Simulation summary

optB88-vdW predicts that beta-tungsten monoboride [Cmcm] has a lowest optical phonon frequency at Γ (imaginary shown as negative) of 142.3 cm-1.
vdW-DF-cx predicts that monoclinic Mg$_3$ZnSeTe$_3$ [Cm] has a calculated min. direct gap of 1.822 eV.
PET-OMat-S (machine-learned potential) predicts that rhombohedral Mg$_2$Cd$_2$HgTe$_5$ [R3m] has an enthalpy of formation of -0.6 eV per atom.
PBEsol predicts that tetragonal SrMg$_2$PtGe [I4mm] has a lowest optical phonon frequency at Γ (imaginary shown as negative) of 83.67 cm-1, a ρ$_{ab}$ (phonon-limited, 300 K) of 28.08 μΩ cm, a phonon resistivity ρ$_{ph}$ parallel to c at T = 300 K of 8.638 μΩ cm, an electron-phonon coupling parameter of 0.304 and a mean free path of electrons at 300 K of 10.99 nm.
LDA predicts that cubic tin diselenide [Fd$\bar{3}$m] has a threshold energy for strong absorption (10 per micrometer) of 1.969 eV, a reflectance at 589 nm of 36.07 %, a refractive index at a wavelength of 589 nm of 3.902, a refractive index at a wavelength of 193 nm of 1.137 and an Im(ñ) at 193 nm of 2.425. In the lab, SnSe2 (P-3m1) shows a refractive index of 2.88 (along c).
PBEsol+SOC gives trigonal NaLi$_2$InP$_2$ [P$\bar{3}$m1] a volume per atom of 18 Å3/atom.
SCAN predicts that orthorhombic silica [C222$_1$] (under 6 GPa pressure) has a calculated min. direct gap of 6.567 eV. In experiments on SiO2 (P42/mnm) at ambient pressure, the optical gap is 8.75 eV (single crystal, 290 K, optical absorption threshold).
PBEsol predicts that monoclinic Ca$_5$VO$_6$ [C2/m] (ε = +2% along [010], all other strain components zero) (remark: not the ground state) has a lowest optical phonon frequency at Γ (imaginary shown as negative) of 178.5 cm-1.